SevenNet-0 (machine-learned potential) gives cubic perovskite MgRbCl<sub>3</sub> a mean atomic volume of 25.9 Å^3/atom. Measurements on MgRbCl3 (P63/mmc) find a volume of 25.54 Å³/atom (diffraction).